Simulation summary

GGA-PBE gives CdGeNAs [P3m1] (at 3 GPa) a calculated bandgap energy of 0.00 eV. Experimentally, unstrained CdS (P63mc) has an electronic permittivity of 5.23. Experimentally, unstrained CdS (greenockite, P63mc) has a refractive index of 2.506 (at 589 nm, anisotropic crystal). GGA-PBEsol predicts that hexagonal CdS (+2% uniaxial deformation along [11-20]) (remark: doubtful) has an average electronic part of the relative permittivity of 6.300 and a long-wavelength index of refraction (isotropic average) of 2.510. GGA-PBEsol predicts that Ta2NbWC4 [R3m] (shear strain of +4.5% between the [1-100] and [11-20] directions) has an electronic DOS in a window of about ±0.2 eV centered on the Fermi energy of 0.347 states/eV per atom, a strain energy per atom of 14.52 meV/atom and a tangential stress of 9.653 GPa. In experiments on Sn (β-Sn, I41/amd), the highest zone-centre phonon is 126.6 cm⁻¹ (Γ5 mode, zero-pressure value of fit to pressure data, Raman spectroscopy). GFN1-xTB (tight binding) gives Sn [P6_3/mmc] (remark: without LO-TO splitting) a highest phonon wavenumber at q = 0 (without LO–TO splitting) of 221 cm-1. PET-OMAD-S (machine-learned potential) gives HfZrTi2Si4 [Pm] a GH of 90.40 GPa and an E_Hill of 224.0 GPa. PET-OMat-S (machine-learned potential) gives ErNbMo4 [F-43m] a bulk modulus of 181 GPa. LDA predicts that ordered GeS0.25Se0.75 [Pm] has a lowest optical-branch frequency at the BZ center (negative for an imaginary mode) of 39.72 cm-1. PET-OMAD-S (machine-learned potential) predicts that CsSn2Br5 [I4/mcm] has a formation energy per atom of -1.19 eV per atom. optB88-vdW gives WMoSe2Te2 [P3m1] (-1.5% biaxial strain in (0001), no Poisson relaxation) a mh* (harmonic average over directions) of 1.179 m_0, a strain energy per atom of 6.612 meV/atom and a direction-averaged in-plane stress σip (positive for tension) of -2.859 GPa. optB86b-vdW gives MgCd5Se3Te3 [P3m1] a formation energy per atom of -0.55 eV per atom. In experiments on RbCl (Fm-3m), the formation enthalpy is -435.4 kJ/mol, or -2.256 eV/atom (B1, 298.15 K). LAK gives rock-salt RbCl [Fm-3m] a formation energy per atom of -2.30 eV per atom. LDA predicts that NaAgCuF4 [Pc] (shear strain of +2.25% between the [010] and [001] directions) (remark: doubtful) has a magnetic moment per atom of 0.14 Bohr magnetons per atom. In the lab, HGaO2 (α, orthorhombic, Pnma) shows an optical gap of 5.27 eV (direct allowed, sol-gel film on quartz annealed at 300 C, UV-VIS absorption). HSE06@PBE gives β-HGaO2 a calculated minimum vertical band gap of 5.035 eV. r²SCAN predicts that HfSiC2 [P3m1] (-2% uniaxial strain along [0001]) has an average volume per atom of 13.0 A^3/atom. Experimentally, WSi2 (MoSi2-type, C11b, I4/mmm) has a formation enthalpy of -92 kJ/mol (298 K). PET-OMAD-S (machine-learned potential) predicts that hexagonal WSi2 has a formation energy per atom of -0.39 eV per atom. GGA-PBEsol predicts that Sb2WO6 [Aea2] (biaxially strained by -1% in the (010) plane) (remark: doubtful) has a mh* (harmonic average over directions) of 1.777 m_0. GGA-PBEsol gives Pb2SbNbO6 [Pmm2] a formation energy per atom of -1.70 eV per atom. PET-OMat-S (machine-learned potential) predicts that CuPt-ordered GaAs0.5Sb0.5 [R3m] has an average volume per atom of 26.9 A^3/atom. Measurements on BaTiO3 (P4mm) find a volume of 12.86 Å³/atom (diffraction). LDA predicts that tetragonal perovskite BaTiO3 has an average volume per atom of 12.3 A^3/atom. PET-MAD-S 1.6 (machine-learned potential) predicts that ordered Ba0.25Sr0.75F2 [Pm-3m] has a lowest optical-branch frequency at the BZ center (negative for an imaginary mode) of 111.7 cm-1. GLLB-SC predicts that ordered Zr0.25Hf0.75O2 [Cmmm] (shear strain of +5.4% between the [001] and [100] directions) has a calculated minimum vertical band gap of 6.656 eV. GGA-PBEsol gives MnFePdNi9 [Amm2] a calculated bandgap energy of 0.00 eV. When Rb2ZrCl6 (Fm-3m) is measured, the volume is 29.29 Å³/atom (diffraction). SCAN gives vacancy-ordered double perovskite Rb2ZrCl6 [Fm-3m] an average volume per atom of 29.0 A^3/atom. Experimentally, Al0.5In0.5P (alloy, F-43m) has a smallest direct gap of 2.69 eV (film, 5 K). HSE06@PBE gives InAlP2 [Pmc21] a calculated minimum vertical band gap of 2.442 eV.